Calculated properties

Experimentally, Cu2S (P43212) has a volume of 15.02 Å³/atom (diffraction). According to hybrid DFT (HSE06), tetragonal Cu2S has a V/N of 15.1 Å^3/atom.
According to hybrid DFT (HSE06), ordered CdSe0.25S0.75 [#121] has a V/N of 26.3 Å^3/atom.